DFT results

At the optPBE-vdW level, GaInCuAuTe2Se2 in #1 shows a volume of 29 Å³/atom. At the MACE-MPA-0 (machine-learned potential) level, SnMgCa in #129 shows a volume of 27 Å³/atom. Experiment gives SnMgCa (Pnma) a volume of 26.68 Å³/atom (diffraction). According to r2SCAN meta-GGA, ZnZrSc2 in #123 has a volume of 21 Å³/atom. According to r2SCAN+D3(BJ)-ATM, SnCd2SiAs4 in #82 has a volume of 26 Å³/atom.